1. Pd2CoSn4 in C2/m, +1.5% biaxial strain in the (001) plane: GGA-PBEsol volume 19.6 Å³/atom
2. YNi7Al4 in Pm: r²SCAN+rVV10 volume 12.9 Å³/atom
3. In3Au2P5 in P4/mmm, tetragonal: MS1 calculated band gap 0.00 eV
4. IrSF in P3m1, trigonal: LDA (remark: doubtful: it relaxed to a cell whose proportions differ from the given one's by over 8%) lowest optical phonon at the zone centre (negative if imaginary) 252.6 cm⁻¹
5. L12 TiPt3 in Pm-3m, cubic, uniaxial [001] strain of +0.5%: MEAM (force field) energy relative to the unstrained cell 0.193 meV/atom, uniaxial stress, positive in tension 0.814 GPa
6. YCuO3 in R-3c, rhombohedral: GGA-PBEsol (remark: without LO-TO splitting) highest zone-center phonon 623 cm-1
7. ScTa2Al4 in I4/mmm, tetragonal: r²SCAN+D3(BJ)-ATM density of states within about 0.2 eV of the Fermi level 0.362 states/eV per atom
8. zinc diphosphide in R3m, rhombohedral, ε_biax = -1% in the (11-20) plane: BEEF-vdW density of states within about 0.2 eV of the Fermi level 0.341 states/eV per atom, mean Fermi velocity 8.895 10⁵ m/s
9. GaAl4BP6 in P3m1, trigonal: GFN1-xTB (tight binding) shear modulus (Hill average) 39.12 GPa, Young's modulus (Hill average) 100.7 GPa, elastic constant C11 132.0 GPa, elastic constant C12 56.97 GPa, elastic constant C13 43.12 GPa, elastic constant C33 161.7 GPa
10. VSe5 in Cmcm, orthorhombic, ISPIN = 1: r²SCAN+D3(BJ) (remark: doubtful) density of states within about 0.4 eV of the Fermi level 0.439 states/eV per atom
11. CaPdAlGe in R3m, rhombohedral: RPA@r²SCAN formation energy -0.60 eV/atom
12. BiTl2FeO6 in P1, triclinic, uud spin arrangement: SOGGA largest spin moment on one atom 3.856 μB, energy relative to the parallel start -54.53 meV per Fe atom
13. β-plumbic oxide, ε_biax = +3% in the (001) plane: r²SCAN volume 14.7 Å³/atom [lab value: unstrained PbO2 (P42/mnm): volume = 13.87 Å³/atom (diffraction)]
14. Ti7C2N5 in C2/m, monoclinic, under 4 GPa: MACE-MPA-0 (machine-learned potential) volume 9.6 Å³/atom
15. ordered In0.5Al0.5Te in R-3m, rhombohedral: MN12-SX calculated band gap 0.00 eV
16. MnGa4 in Im-3m, cubic, strained +1.5% in shear between [110] and [001]: HSE (remark: not the ground state) density of states within about 0.2 eV of the Fermi level 0.292 states/eV per atom, spin polarisation near the Fermi level 40.58 %, largest spin moment on one atom 1.826 μB, energy relative to the unstrained cell 0.568 meV/atom, shear stress 0.786 GPa [lab value: unstrained MnGa4 (cubic PtHg4 type, Im-3m): ordered moment = 0.8 μB (for Mn, 1.5 K, neutron powder diffraction)]
17. La4Zn2Mg in R-3m, rhombohedral, at the lattice parameters of La4Zn2Al: WC calculated band gap 0.00 eV
18. ZrSeTe in I2_12_12_1, orthorhombic: GW (G₀W₀@PBEsol) calculated band gap 2.09 eV
19. InAl4P2As3 in Imm2, orthorhombic: OFR2 formation energy -0.53 eV/atom
20. Li2USe3 in C2/m, monoclinic: HSE largest spin moment on one atom 1.996 μB
21. C10H8BrP3O2 in P2_1/m, monoclinic: r²SCAN+rVV10 hole mass (harmonic mean over directions) 4.054 m_e
22. TaNb3N4 in C2/c: rev-vdW-DF2 (remark: doubtful: it includes the strain energy of another functional's geometry) formation energy -1.32 eV/atom
23. MoFe3 in Pm-3m, cubic: MACE-MPA-0 (machine-learned potential) bulk modulus 173 GPa
24. RuCo4Ni3 in C2/m, monoclinic: r²SCAN magnetic moment 1.26 μB/atom